DFT results

1. BiS₂ (bismuth disulfide) (C2/m, no. 12): HSE theoretical band gap 1.69 eV; vs experiment: optical gap = 1.1 eV (at an unstated temperature, by UV-Vis-NIR spectroscopy)
2. Al₃B₂ (R3̄m, no. 166): r²SCAN formation energy 0.02 eV per atom
3. BaLa₅Ir₃ (P6̄m2, no. 187): r²SCAN density 7.23 g/cm³, energy above competing phases 106 meV/atom, cohesive energy 5.33 eV/atom, states at Fermi level 0.81 per eV per atom
4. NaMnMoO₄F (C2/c, no. 15): r²SCAN+U density 3.58 g/cm³, energy above competing phases 7 meV/atom